Crystal; Symmetry; System; Theory; Remark; Result; expt.
Al6Cu2RuW; C2, monoclinic; Ni_Cu (14-fold site), 1 in 6; GGA-PBEsol; -; D(E) averaged from about 0.4 eV below to about 0.4 eV above EF 0.480 states/eV per atom; -
SrGaAlSe4; P4/nbm; -; GGA-PBEsol; -; "harmonic mean of the directional hole effective masses 0.690 m0; G_VRH 20.58 GPa; Young's modulus E in the Hill approximation 51.38 GPa; elastic constant C11 53.78 GPa; elastic constant C12 20.51 GPa"; -
Al5Mn2Sc(100) surface; I4/mmm, tetragonal; 9.8 Å film; r²SCAN; -; WF 4.32 eV; -
CuSiO3; Pmma, orthorhombic; Pd_Cu, 1 in 6; rVV10; "not the ground state; doubtful"; theoretical max. energy gap near EF 0.641 eV; undoped CuSiO3 (dehydrated dioptase, R-3): band gap = 3.52 eV (powder, 300 K, UV-VIS reflectance)